[GFN1-xTB (tight binding)] 3R-MoS2 (R3m) (remark: doubtful: it relaxed to a cell whose proportions differ from the given one's by over 8%): cell volume per atom = 18 Å³/atom; vs measured: volume = 17.61 Å³/atom (diffraction)
[HISS+SOC] Ti3TaN (Pm-3m): cell volume per atom = 14 Å³/atom
[DFT-LDA] Mg2TiSn (P4/mmm): cell volume per atom = 19 Å³/atom
[DFT (PBEsol)] W5Cu (Cmmm): cell volume per atom = 15 Å³/atom
[MACE-MPA-0 (machine-learned potential)] W3S8O (Cmmm), at 8 GPa: cell volume per atom = 23 Å³/atom
[HSE06 hybrid DFT] Ca2Cu2PAs (P-6m2), +1.6% axial strain in the [1-100] direction: cell volume per atom = 20 Å³/atom
[AM05] K2NaTaO8 (I-42m): cell volume per atom = 14 Å³/atom
[r2SCAN meta-GGA] RbInSe (Cmcm): cell volume per atom = 34 Å³/atom
[SevenNet-l3i5 (machine-learned potential)] Rh2Cu3Al3 (P-62m): cell volume per atom = 14 Å³/atom
[PET-OMat-S (machine-learned potential)] NiMoO3 (R-3) (remark: doubtful: it relaxed to a cell whose proportions differ from the given one's by over 8%): cell volume per atom = 11 Å³/atom
[SevenNet-0 (machine-learned potential)] Mg4Hg2Se2TeS3 (C2): cell volume per atom = 27 Å³/atom
[DFT-LDA] Ca3Mg2Cu2P4 (P-3m1): cell volume per atom = 18 Å³/atom
[DFT (PBEsol)] NaNiCl3 (R-3): cell volume per atom = 21 Å³/atom
[OFR2] CuAlSiSe4 (I-4): cell volume per atom = 23 Å³/atom
[PET-OMAD-S (machine-learned potential)] ZrNi2Si2 (I4/mmm), +1.5% axial strain in the [001] direction: cell volume per atom = 13 Å³/atom; vs measured: unstrained ZrNi2Si2 (I4/mmm): volume = 13.61 Å³/atom (diffraction)
[MACE-MPA-0 (machine-learned potential)] WSe3 (Im-3), -3% biaxial strain in the (001) plane: cell volume per atom = 22 Å³/atom